Simulation summary

* VBSbO (space group P4/nmm): MS2 net magnetic moment μ 0.69 μB per atom
* SrSb₄O₆Br₂ (space group I4/mmm): SevenNet-l3i5+D3(BJ) (machine-learned potential) heat of formation -1.53 eV atom⁻¹
* SrLa₂SnO₆ (space group R3), ordered R3 structure with 40% unlike-atom pairs: SevenNet-l3i5 (machine-learned potential) (remark: doubtful: a label or description may not fit the structure that was computed) total energy with respect to the R3 configuration with 71% unlike-atom pairs 13.57 meV atom⁻¹
* MgHgGe2P4 (space group I-4), -2.4% uniaxial strain along [001]: r2SCAN cell volume per atom 22.0 Å3/atom
* SrMgO₂ (space group Cmcm): RS-DDH calculated lowest direct band-gap energy E_dir 6.330 eV
* ordered Si₀.₅Sn₀.₅ (space group F4̄3m): GFN1-xTB (tight binding) relative total energy (P3m1 phase taken as zero) -10.81 meV atom⁻¹
* W₁₆AgAu (space group C2/m): PBEsol lowest Γ-point phonon frequency excluding acoustic modes (imaginary reported as negative) 49.37 1/cm
* Mg₂CdZn₂Se₅ (space group I4̄m2): SevenNet-0 (machine-learned potential) C44 22.19 GPa, Poisson's ratio from the Hill-averaged bulk and shear moduli 0.346, longitudinal sound velocity vl (polycrystalline) 4.042 km/s, polycrystalline shear wave velocity 1.962 km/s, elastic-constant Debye temperature TD 221.0 K
* BaPtGe₃ (space group I4mm): PBEsol near-Fermi-level density of states (DOS, window half-width ≈ 0.2 eV) 0.347 states/eV per atom
* Mo₂TiSe₃Te₃ (space group P3m1): rev-vdW-DF2 near-Fermi-level density of states (DOS, window half-width ≈ 0.2 eV) 0.566 states/eV per atom
* Se (space group R-3m), at 2 GPa: r²SCAN+D3(BJ) cell volume per atom 24.5 Å3/atom; vs experiment: Se (P21/c) at ambient pressure: volume 30.13 Å³/atom (diffraction)
* HfNb₃C₃Si (space group R3m): MACE-MPA-0 (machine-learned potential) lowest Γ-point phonon frequency excluding acoustic modes (imaginary reported as negative) 89.67 1/cm
* Mg₄Ag₃Ge (space group R3̄m): rMS-RPBEl cell volume per atom 18.6 Å3/atom
* La₂Ni₄AlSi₃ (space group P4̄m2): PET-OMat-S (machine-learned potential) C44 69.72 GPa, Poisson's ratio from the Hill-averaged bulk and shear moduli 0.317, longitudinal sound velocity vl (polycrystalline) 5.389 km/s, polycrystalline shear wave velocity 2.789 km/s, elastic-constant Debye temperature TD 365.3 K
* Mn₇CuO₈ (space group P4/mmm): r2SCAN (remark: not the ground state) C13 140.3 GPa, C33 160.9 GPa, C44 63.70 GPa, maximum site-projected spin moment 4.342 Bohr magnetons, Poisson's ratio from the Hill-averaged bulk and shear moduli 0.367, longitudinal sound velocity vl (polycrystalline) 6.382 km/s
* Pd₆CuAuIn₂ (space group P1̄), (001) in-plane biaxial strain of +1.6%: HSE06 cell volume per atom 16.2 Å3/atom
* NaCaTiBiO6 (space group F-43m): PBEsol heat of formation -2.10 eV atom⁻¹
* GaSbSe (space group Cm): HSE06 calculated bandgap energy 1.80 eV
* antifluorite Rb2O (space group Fm-3m), at 1.5 GPa: HSE06 calculated lowest direct band-gap energy E_dir 3.575 eV
* Sr₃CaO (space group Pm3̄m): PBEsol cell volume per atom 32.2 Å3/atom
* KBaHgBi (space group F4̄3m): HSE06 calculated lowest direct band-gap energy E_dir 1.309 eV, hole effective mass (harmonic mean over directions) 0.394 m0
* orthorhombic silicon(IV) sulfide (space group Ibam), uniaxial [001] strain of +2%, laterally clamped: LC-ωPBE calculated bandgap energy 9.23 eV
* UPdSb₂ (space group P4/nmm), (001) in-plane biaxial strain of +3%: PBEsol near-Fermi-level density of states (DOS, window half-width ≈ 0.4 eV) 1.843 states/eV per atom, maximum site-projected spin moment 1.875 Bohr magnetons, elastic strain energy 17.09 meV atom⁻¹, mean in-plane stress σ∥ (positive = tensile) 3.883 GPa
* InGaSSe (space group Pmn2₁), (001) in-plane biaxial strain of -2%: GLLB-SC calculated bandgap energy 2.26 eV